DFT results

ScSbTe3 in Pnma; r²SCAN+rVV10; modulus of rigidity: 14.6 GPa; E: 37.2 GPa; Poisson coefficient: 0.27; density: 5.62 g/cm^3; bulk modulus under hydrostatic loading: 26.6 GPa; universal anisotropy factor AU: 0.98
LaPtCuSi2 in I-4m2; r²SCAN; modulus of rigidity: 66.8 GPa; E: 171 GPa; Poisson coefficient: 0.28; density: 8.50 g/cm^3; bulk modulus under hydrostatic loading: 130 GPa; universal anisotropy factor AU: 0.26
KHSO5·H2O in C2/c; r²SCAN+rVV10; modulus of rigidity: 12.1 GPa; E: 31.3 GPa; Poisson coefficient: 0.30; density: 2.25 g/cm^3; bulk modulus under hydrostatic loading: 25.1 GPa; universal anisotropy factor AU: 0.62
Ti6O11(OH)2 in C2/m; r²SCAN; modulus of rigidity: 39.8 GPa; E: 105 GPa; Poisson coefficient: 0.31; density: 3.25 g/cm^3; bulk modulus under hydrostatic loading: 77.7 GPa; universal anisotropy factor AU: 3.1
Ag6TaVS8 in P-4m2; r²SCAN+rVV10; modulus of rigidity: 9.8 GPa; E: 26.2 GPa; Poisson coefficient: 0.34; density: 4.43 g/cm^3; bulk modulus under hydrostatic loading: 26.5 GPa; universal anisotropy factor AU: 2.5
Mn5GeSi2 in Amm2; r²SCAN; modulus of rigidity: 81.0 GPa; E: 204 GPa; Poisson coefficient: 0.26; density: 6.41 g/cm^3; bulk modulus under hydrostatic loading: 141 GPa; universal anisotropy factor AU: 0.45
Zr4Ni3Pt in Pmm2; r²SCAN; modulus of rigidity: 43.0 GPa; E: 118 GPa; Poisson coefficient: 0.37; density: 8.84 g/cm^3; bulk modulus under hydrostatic loading: 154 GPa; universal anisotropy factor AU: 3.2
Ca2YPt2 in P4/mbm; r²SCAN; modulus of rigidity: 28.5 GPa; E: 75.4 GPa; Poisson coefficient: 0.32; density: 7.65 g/cm^3; bulk modulus under hydrostatic loading: 68.1 GPa; universal anisotropy factor AU: 0.27
BaRh12Si6 in R-3m; r²SCAN; modulus of rigidity: 65.5 GPa; E: 173 GPa; Poisson coefficient: 0.32; density: 8.75 g/cm^3; bulk modulus under hydrostatic loading: 164 GPa; universal anisotropy factor AU: 0.81
MnAl2Si in P63/mmc; r²SCAN; modulus of rigidity: 85.1 GPa; E: 210 GPa; Poisson coefficient: 0.23; density: 4.17 g/cm^3; bulk modulus under hydrostatic loading: 131 GPa; universal anisotropy factor AU: 0.22
BaLa2IrO6(O2) in P2/m; r²SCAN; modulus of rigidity: 53.8 GPa; E: 140 GPa; Poisson coefficient: 0.31; density: 7.44 g/cm^3; bulk modulus under hydrostatic loading: 119 GPa; universal anisotropy factor AU: 0.47
FeCoAlB2 in Amm2; r²SCAN; modulus of rigidity: 135 GPa; E: 336 GPa; Poisson coefficient: 0.24; density: 6.06 g/cm^3; bulk modulus under hydrostatic loading: 216 GPa; universal anisotropy factor AU: 0.19
Y4HfRh5 in P4/mmm; r²SCAN; modulus of rigidity: 36.4 GPa; E: 99.9 GPa; Poisson coefficient: 0.37; density: 8.98 g/cm^3; bulk modulus under hydrostatic loading: 128 GPa; universal anisotropy factor AU: 0.19
OsGa2 in Fddd; r²SCAN; modulus of rigidity: 108 GPa; E: 275 GPa; Poisson coefficient: 0.27; density: 12.9 g/cm^3; bulk modulus under hydrostatic loading: 197 GPa; universal anisotropy factor AU: 0.29
InSn2Bi in I4/mmm; r²SCAN+rVV10; modulus of rigidity: 11.4 GPa; E: 31.9 GPa; Poisson coefficient: 0.40; density: 7.95 g/cm^3; bulk modulus under hydrostatic loading: 52.3 GPa; universal anisotropy factor AU: 23
C28H22N4O2 in P-1; r²SCAN+rVV10; modulus of rigidity: 4.9 GPa; E: 13.1 GPa; Poisson coefficient: 0.33; density: 1.40 g/cm^3; bulk modulus under hydrostatic loading: 11.6 GPa; universal anisotropy factor AU: 13
Ti2Te2S in P21/m; r²SCAN; modulus of rigidity: 27.5 GPa; E: 68.8 GPa; Poisson coefficient: 0.25; density: 5.42 g/cm^3; bulk modulus under hydrostatic loading: 45.2 GPa; universal anisotropy factor AU: 1.6
BaCu2GeS4 in P3121; r²SCAN; modulus of rigidity: 33.6 GPa; E: 85.7 GPa; Poisson coefficient: 0.27; density: 4.47 g/cm^3; bulk modulus under hydrostatic loading: 63.0 GPa; universal anisotropy factor AU: 0.01; vs measured: BaCu2GeS4 (trigonal): density 4.32 g/cm³ (directly measured, not X-ray)
Ba4GeAs4 in P-43n; r²SCAN+rVV10; modulus of rigidity: 22.1 GPa; E: 56.1 GPa; Poisson coefficient: 0.27; density: 5.09 g/cm^3; bulk modulus under hydrostatic loading: 41.0 GPa; universal anisotropy factor AU: 0.49; vs measured: density 5.04 g/cm³ (single crystal, measured density)
BaSr2MgSi2O8 in P-3m1; r²SCAN; modulus of rigidity: 70.0 GPa; E: 173 GPa; Poisson coefficient: 0.24; density: 4.71 g/cm^3; bulk modulus under hydrostatic loading: 110 GPa; universal anisotropy factor AU: 0.21
Pd5AlGe in P4/mmm; r²SCAN; modulus of rigidity: 63.1 GPa; E: 169 GPa; Poisson coefficient: 0.34; density: 9.81 g/cm^3; bulk modulus under hydrostatic loading: 171 GPa; universal anisotropy factor AU: 0.48
TmAuAl in Pnma; r²SCAN; modulus of rigidity: 50.7 GPa; E: 132 GPa; Poisson coefficient: 0.30; density: 10.9 g/cm^3; bulk modulus under hydrostatic loading: 109 GPa; universal anisotropy factor AU: 0.26
Sc3PtAu2In3 in P-62m; r²SCAN; modulus of rigidity: 46.2 GPa; E: 121 GPa; Poisson coefficient: 0.31; density: 9.83 g/cm^3; bulk modulus under hydrostatic loading: 103 GPa; universal anisotropy factor AU: 1.3
FePtGaO6 in P-31c; r²SCAN+U; modulus of rigidity: 82.9 GPa; E: 216 GPa; Poisson coefficient: 0.30; density: 7.39 g/cm^3; bulk modulus under hydrostatic loading: 178 GPa; universal anisotropy factor AU: 0.33
Ni2VTeSe2 in P21/m; r²SCAN+rVV10; modulus of rigidity: 19.6 GPa; E: 48.7 GPa; Poisson coefficient: 0.25; density: 6.23 g/cm^3; bulk modulus under hydrostatic loading: 25.7 GPa; universal anisotropy factor AU: 5.2
2H-CuFeO2 in P63/mmc; r²SCAN+U; modulus of rigidity: 52.6 GPa; E: 142 GPa; Poisson coefficient: 0.35; density: 5.50 g/cm^3; bulk modulus under hydrostatic loading: 149 GPa; universal anisotropy factor AU: 2.6; vs measured: CuFeO2 (R-3m): bulk modulus 148 GPa (powder, high-pressure X-ray diffraction); CuFeO2 (delafossite, R-3m): density 5.41 g/cm³ (natural mineral)
C2H6OS in P21/c; r²SCAN+rVV10; modulus of rigidity: 4.9 GPa; E: 12.7 GPa; Poisson coefficient: 0.29; density: 1.37 g/cm^3; bulk modulus under hydrostatic loading: 9.3 GPa; universal anisotropy factor AU: 1.3
La3Ni8Ag in R3m; r²SCAN; modulus of rigidity: 36.6 GPa; E: 99.4 GPa; Poisson coefficient: 0.36; density: 8.91 g/cm^3; bulk modulus under hydrostatic loading: 116 GPa; universal anisotropy factor AU: 0.24
YScSn in P4/nmm; r²SCAN; modulus of rigidity: 45.2 GPa; E: 111 GPa; Poisson coefficient: 0.23; density: 5.27 g/cm^3; bulk modulus under hydrostatic loading: 68.2 GPa; universal anisotropy factor AU: 0.62
Y3PdPt2In3 in P-62m; r²SCAN; modulus of rigidity: 38.7 GPa; E: 103 GPa; Poisson coefficient: 0.34; density: 9.44 g/cm^3; bulk modulus under hydrostatic loading: 105 GPa; universal anisotropy factor AU: 0.61
La4CuAl3 in P4/mmm; r²SCAN; modulus of rigidity: 26.7 GPa; E: 68.2 GPa; Poisson coefficient: 0.28; density: 5.42 g/cm^3; bulk modulus under hydrostatic loading: 50.8 GPa; universal anisotropy factor AU: 1.6
Ti3CS3 in P21/m; r²SCAN; modulus of rigidity: 72.3 GPa; E: 171 GPa; Poisson coefficient: 0.18; density: 3.92 g/cm^3; bulk modulus under hydrostatic loading: 87.8 GPa; universal anisotropy factor AU: 0.17